{"compound": "VPt₂Sb₃", "space_group": "P1", "method": "r²SCAN+rVV10", "formation energy per atom [eV per atom]": -0.4}
{"compound": "Li₄Ba₄TiB₃₀", "space_group": "P4/m", "method": "r²SCAN", "formation energy per atom [eV per atom]": -0.4}
{"compound": "RbRaAs", "space_group": "Pnma", "method": "r²SCAN", "bulk modulus K [GPa]": 19}
{"compound": "Ba₄Mn₂Hf₂O₁₁", "space_group": "P4₂/mmc", "method": "r²SCAN", "maximum altermagnetic spin splitting [eV]": 0.84, "average AM spin splitting [eV]": 0.325, "altermagnetic (AM) stabilisation energy ΔE = min(E_non-AM) − min(EAM) [meV per magnetic atom]": 7.9}
{"compound": "Cr2Mn3H5", "space_group": "I4/mmm", "system": "(001) surface", "method": "r²SCAN", "surface energy γ [J/m^2]": 1.4}
{"compound": "SrAuSnF₇", "space_group": "P2/m", "method": "r²SCAN", "calculated band gap Eg [eV]": 1.4}
{"compound": "Cu₄HfO₄", "space_group": "P4₁22", "method": "r²SCAN", "crystal density [g cm⁻³]": 7.23, "energy above the convex hull of competing phases [meV atom⁻¹]": 88, "cohesion energy [eV per atom]": 5.22}
{"compound": "Ti₂CuSn", "space_group": "I4/mmm", "method": "r²SCAN", "net spin moment [μB/atom]": 0.0}
{"compound": "Mg₂TiS₄", "space_group": "Cmmm", "method": "the RPA on the rivals' mixture (on r²SCAN's orbitals)", "E_RPA(compound) − E_RPA(competing phases) [meV atom⁻¹]": 27}
{"compound": "ScTi3O6", "space_group": "P1", "method": "r²SCAN+U", "formation energy per atom [eV per atom]": -3.3}
{"compound": "Mn2Pt2AlSi", "space_group": "P21/m", "system": "double counting: fixed, kelvin: 600", "method": "r²SCAN+DMFT at 600 K with a fixed double counting, paramagnetic", "charge gap of the paramagnetic DMFT solution [eV]": 0.0, "largest DMFT instantaneous on-site magnetic moment (z component) [μ_B]": 3.58}
{"compound": "Au₂ZrOSe₄", "space_group": "P6₃/mmc", "method": "r²SCAN+rVV10", "formation energy per atom [eV per atom]": -0.8}
{"compound": "Ti₂O₃(SO₄)", "space_group": "C2/c", "method": "r²SCAN+rVV10", "cell volume per atom [Å³/atom]": 11}
{"compound": "CuAlSn₂P₄", "space_group": "I4̄2m", "method": "r²SCAN+rVV10", "formation energy per atom [eV per atom]": -0.3}
{"compound": "CaTcO₃", "space_group": "R3̄c", "method": "r²SCAN", "cell volume per atom [Å³/atom]": 12, "measured": "CaTcO3 (Pnma): volume = 11.53 Å³/atom (4 K, diffraction)"}
{"compound": "Fe3Al2", "space_group": "I41/amd", "method": "r²SCAN", "remark": "the magnetic order is undecided", "largest atom-resolved magnetic moment [μ_B]": 2.70, "ferromagnetic stabilization energy relative to the lowest competing magnetic order [meV per magnetic atom]": -1}